First-principles data

Compound	Symmetry	System	experimental value	Method	Remark	Result
zinc-blende Si₀.₅Ge₀.₅	-	-1% strain applied along the [111] axis	-	PET-OMAD-S (machine-learned potential)	-	lowest zone-centre optic mode frequency (negative when imaginary) 404.2 cm^-1
orthorhombic CrNbO₄	Cmcm, no. 63	-	-	GGA-PBE	-	V/N 12.9 Å³/atom
monoclinic ordered Sn₀.₅Si₀.₅O₂	Pc, no. 7	-2% (001) biaxial strain	-	GGA-PBEsol	-	electron band mass 0.56 m_e
trigonal N₃TiVZr	P3m1, no. 156	-3% (112̄0) biaxial strain	-	MACE-MPA-0 (machine-learned potential)	-	V/N 9.8 Å³/atom
Br₆CrFe	-	two-dimensional crystal, isotropic in-plane strain of -1.6%	-	GGA-PBE	not the ground state	electron affinity χ 6.05 eV
cubic Ba₂PS₆Sb	Fm3̄m, no. 225	-	-	DFT-LDA	-	formation energy per atom -1.01 eV/atom
rhombohedral BiSbTe₃	R3m, no. 160	-0.75% (0001) biaxial strain	-	CHGNet 0.3.0+D3(BJ) (machine-learned potential)	-	V/N 32.4 Å³/atom
wurtzite BN	-	-	BN (adamantine): band gap 6.5 eV (300 K)	RPBE	-	computed band gap E_g 5.26 eV
tetragonal NbPb₂Se₆Sn	P4/mmm, no. 123	-	-	vdW-DF-C09	-	electronic density of states near the Fermi level (within about 0.2 eV) 0.321 states/eV per atom
tetragonal CHf₃N₃V	I4mm, no. 107	constrained to the Hf₃ZrCN₃ lattice	-	GGA-PBE	-	mean distance to the closest neighbouring atom 2.223 Å; avg. NN distance at the V site (6 neighbors) 2.307 Å
ordered In₀.₅Ga₀.₅S	-	two-dimensional crystal	-	TPSS	doubtful	VBM depth below vacuum 6.23 eV
monoclinic Ag₅CuSn₂	Pm, no. 6	under uniaxial strain of -1.5% in the [001] direction, other dimensions fixed	-	DFT-LDA	-	electronic density of states near the Fermi level (within about 0.2 eV) 0.262 states/eV per atom; E(ε) − E(0) 1.968 meV atom⁻¹; uniaxial stress σ (positive in tension) -2.331 GPa
tetragonal ordered Zr₀.₅Ti₀.₅Se₂	P4̄m2, no. 115	-	-	GGA-PBE	-	formation energy per atom -0.91 eV/atom
Y2Al3B3N8	Pm	on the lattice of In2Al3B3N8	-	r²SCAN	-	direction-averaged hole mass m_h (harmonic mean) 1.817 m_e
tetragonal O₉Pb₃SnTi₂	P4mm, no. 99	+0.75% (001) biaxial strain	-	GGA-PBEsol	-	V/N 12.9 Å³/atom
tetragonal Al₂CuNi	P4/mmm, no. 123	biaxially strained by +1% in the (100) plane, cell otherwise fixed	-	GGA-PBE	-	electronic density of states near the Fermi level (within about 0.2 eV) 0.230 states/eV per atom; average v_F 9.199 10⁵ m/s; E(ε) − E(0) 2.267 meV atom⁻¹; mean in-plane stress σ_∥ (positive = tensile) 2.840 GPa
α′-Ag₃In	-	at a pressure of 15 GPa	-	CHGNet 0.3.0 (machine-learned potential)	-	lowest zone-centre optic mode frequency (negative when imaginary) 107.1 cm^-1
ordered Sn₀.₅Ge₀.₅S₂	-	two-dimensional crystal	-	SCAN	-	electron affinity χ 5.55 eV
tetragonal HfN₂V	P4/mmm, no. 123	magnetic moments reversed on every other (100) plane	-	GGA-PBEsol	-	V/N 10.2 Å³/atom
orthorhombic ordered Zr₀.₂₅Ti₀.₇₅O₂	C222, no. 21	+1.5% strain applied along the [001] axis	-	GGA-PBEsol	doubtful	direction-averaged hole mass m_h (harmonic mean) 2.367 m_e
ZrTiSn2S8	C2/m	-	-	BLYP	-	computed band gap E_g 0.17 eV
monoclinic FeMnP₂	Cc, no. 9	-	-	AM05	-	computed band gap E_g 0.00 eV
rhombohedral Bi₂S₃Sb₂Te₃	R3m, no. 160	+1% (001) biaxial strain	-	r²SCAN+D3(BJ)	-	electron band mass 0.53 m_e
orthorhombic AuNa₂P	Cmcm, no. 63	-	-	GGA-PBE	without LO-TO splitting	highest optical phonon frequency at Γ 331 cm^-1
rhombohedral Mo₄Te₃	R3̄m, no. 166	-	-	PET-OMAD-S (machine-learned potential)	-	V/N 19.0 Å³/atom
trigonal Se	P3₂21, no. 154	-0.5% (0001) biaxial strain	unstrained Se (P3221): smallest direct gap 1.95 eV (at an unstated temperature)	vdW-DF-cx	-	computed min. direct gap 0.358 eV
orthorhombic ordered Hf₀.₅Ti₀.₅Si₂	Amm2, no. 38	+1.5% (001) biaxial strain	-	GGA-PBE	-	V/N 15.7 Å³/atom
trigonal Hg₂MgPbS₄	P3m1, no. 156	-	-	GGA-PBEsol	-	formation energy per atom -0.49 eV/atom
tetragonal ClCsCuI	P4/mmm, no. 123	-	-	GGA-PBE	-	computed band gap E_g 0.45 eV
trigonal Ag₆CrF₁₈Ti₂	P3̄m1, no. 164	-	-	PBE+U	-	V/N 15.8 Å³/atom
tetragonal As₂Ga₄NP	I4̄, no. 82	+2% (001) biaxial strain	-	GGA-PBEsol	-	computed band gap E_g 0.22 eV
trigonal ordered Sn₀.₂Si₀.₈C	P3m1, no. 156	-	-	GGA-PBEsol	-	low-frequency dielectric constant 11.1